{"formula": "vacancy-ordered double perovskite Cs2SnBr6", "xc": "LDA", "volume [Å³/atom]": 32.1}
{"formula": "ScSnGeSbSe5", "sg": "P3m1", "case": "+2% biaxial strain in the (0001) plane", "xc": "optB88-vdW", "remark": "doubtful: it includes the strain energy of another functional's geometry", "energy relative to the unstrained cell [meV/atom]": 6.233}
{"formula": "Cu2VN2Br", "sg": "P-6m2", "xc": "PBE", "density of states within about 0.2 eV of the Fermi level [states/eV per atom]": 0.621, "spin polarisation near the Fermi level [%]": -7.55, "largest spin moment on one atom [μB]": 0.552}
{"formula": "ordered Mg0.75Cd0.25F2", "sg": "Cmmm, no. 65", "xc": "PBEsol", "electron effective mass [m_e]": 0.56}
{"formula": "cubic CsPbF3", "sg": "Pm-3m", "xc": "PBE", "volume [Å³/atom]": 23.5, "experimental value": "volume 22.12 Å³/atom (diffraction)"}
{"formula": "chromium silicide (Cr2Si)", "sg": "P-3m1, no. 164", "xc": "r2SCAN", "remark": "doubtful", "density of states within about 0.2 eV of the Fermi level [states/eV per atom]": 0.514, "spin polarisation near the Fermi level [%]": -99.73, "largest spin moment on one atom [μB]": 2.008}
{"formula": "cubic CsSnBr3", "case": "ε_biax = +0.5% in the (110) plane", "xc": "r2SCAN", "remark": "doubtful: the result may have an error that comes from the set-up or the analysis", "electron effective mass [m_e]": 0.14}
{"formula": "MnPS3", "sg": "C2/m", "xc": "rev-vdW-DF2", "mean distance from the S site to its first shell of neighbours [Å]": 2.281}
{"formula": "MgZnGe2O6", "sg": "R3, no. 146", "case": "constrained to the MgZnSn2O6 lattice", "xc": "LDA", "computed smallest direct gap [eV]": 1.724}
{"formula": "zinc-blende InP", "sg": "F-43m, no. 216", "case": "ε_biax = +1% in the (001) plane", "xc": "PBEsol+D3(BJ)", "remark": "without LO-TO splitting", "highest zone-center phonon [cm-1]": 308, "experimental value": "unstrained InP (zinc blende, F-43m): highest zone-centre phonon 302 cm⁻¹ (confocal micro-Raman)"}
{"formula": "Ga4P2AsSb", "sg": "Cm", "xc": "LDA", "formation energy [eV/atom]": -0.28}
{"formula": "NiFe intermetallic", "sg": "R-3m, no. 166", "xc": "r²SCAN+rVV10", "magnetic moment [μB/atom]": 1.76, "experimental value": "Fe0.5Ni0.5 (alloy, Fm-3m): saturation moment per atom 1.65 μB (magnetisation)"}
{"formula": "Ti2VS2Se4", "sg": "P3m1, no. 156", "case": "+1.5% [1-100] uniaxial strain, lateral dimensions fixed", "xc": "LDA", "computed band gap [eV]": 0.00}
{"formula": "strontium hafnium titanium oxide (Sr2HfTiO6)", "sg": "Amm2, no. 38", "case": "under uniaxial strain of +1.2% in the [100] direction", "xc": "r2SCAN", "lattice constant a [Å]": 8.056, "lattice constant b [Å]": 5.696, "lattice constant c [Å]": 5.721, "density [g/cm³]": 6.295, "mean distance to the nearest neighbour [Å]": 2.098, "shortest distance from Sr to its first shell of neighbours [Å]": 2.713}
{"formula": "GaAl6SbAs6", "sg": "Cm, no. 8", "xc": "rSCAN", "remark": "doubtful: it includes the strain energy of another functional's geometry", "formation energy [eV/atom]": -0.56}
{"formula": "CuPt-ordered Ga2AsSb", "sg": "R3m", "case": "+3% uniaxial strain along [0001], other dimensions held", "xc": "LAK", "remark": "doubtful", "density of states within about 0.2 eV of the Fermi level [states/eV per atom]": 0.007}
{"formula": "zinc-blende ZnS", "case": "(111) biaxial strain, ε∥ = +2%, ε⊥ = 0", "xc": "WC", "computed band gap [eV]": 1.96, "experimental value": "ZnS (sphalerite, F-43m): band gap 3.8 eV (p-type)"}
{"formula": "Al4As3Sb", "sg": "Pmm2", "case": "-2.4% biaxial strain in the (100) plane, other dimensions held", "xc": "GFN1-xTB (tight binding)", "lowest optical phonon at the zone centre (negative if imaginary) [cm⁻¹]": -49.36}
{"formula": "lead bismuth niobium oxide (Pb2BiNbO6)", "sg": "Amm2, no. 38", "case": "ε_biax = -3% in the (010) plane", "xc": "PBE", "hole mass (harmonic mean over directions) [m_e]": 0.801, "energy relative to the unstrained cell [meV/atom]": 7.752, "mean in-plane stress, positive in tension [GPa]": -2.343}
{"formula": "Ru5Ir intermetallic", "sg": "R32, no. 155", "xc": "vdW-DF-C09", "lowest optical phonon at the zone centre (negative if imaginary) [cm⁻¹]": 161.3}
{"formula": "vanadium niobium oxide (VNbO4)", "sg": "Pmma, no. 51", "case": "FM", "xc": "PBE+U", "largest spin moment on one atom [μB]": 1.719}
{"formula": "yttrium scandium aluminum nitride (YScAlN3)", "sg": "Imm2, no. 44", "case": "ε_biax = -2% in the (010) plane", "xc": "RPBE", "computed band gap [eV]": 0.56}
{"formula": "cobalt germanide (Co2Ge)", "sg": "Pnma, no. 62", "case": "ε_biax = -1% in the (010) plane", "xc": "vdW-DF2", "density of states within about 0.4 eV of the Fermi level [states/eV per atom]": 0.968, "spin polarisation near the Fermi level [%]": -22.45, "largest spin moment on one atom [μB]": 0.647}
{"formula": "LiLaAg2", "sg": "P4/mmm", "case": "-0.8% uniaxial strain along [110]", "xc": "PBEsol", "computed band gap [eV]": 0.00}
{"formula": "RuNiBi2 intermetallic", "sg": "P-3m1, no. 164", "xc": "vdW-DF-C09", "elastic Debye temperature [K]": 232.8}
{"formula": "Mg2GeZnO4", "sg": "P4mm, no. 99", "xc": "HSE06", "computed band gap [eV]": 1.72}
{"formula": "cubic GaAs", "case": "ε_biax = -1% in the (110) plane", "xc": "MACE-MPA-0 (machine-learned potential)", "lowest optical phonon at the zone centre (negative if imaginary) [cm⁻¹]": 250.9}
{"formula": "MnTe", "sg": "P63/mmc", "case": "+2% biaxial strain in the (11-20) plane", "xc": "WC", "remark": "doubtful", "density of states within about 0.2 eV of the Fermi level [states/eV per atom]": 0.307}
{"formula": "alpha-CsCl", "sg": "Pm-3m", "case": "+1.5% biaxial strain in the (111) plane, other dimensions held", "xc": "GW (G0W0 from PBE)", "computed band gap [eV]": 7.79, "experimental value": "unstrained CsCl (Pm-3m): band gap 8.4 eV (approximate, exciton absorption not clearly separated, optical absorption)"}
{"formula": "B1 ZnO", "xc": "rigid-ion Morse (force field)", "remark": "doubtful: it includes the strain energy of another functional's geometry", "energy relative to the wurtzite structure [meV/atom]": -24.32}
{"formula": "BAl7N8", "sg": "Cm, no. 8", "xc": "MACE-MPA-0 (machine-learned potential)", "formation energy [eV/atom]": -1.32}
{"formula": "SnSSe", "sg": "R3m", "case": "on the lattice of WSSe", "xc": "LDA", "density of states within about 0.2 eV of the Fermi level [states/eV per atom]": 0.588, "mean Fermi velocity [10⁵ m/s]": 7.122}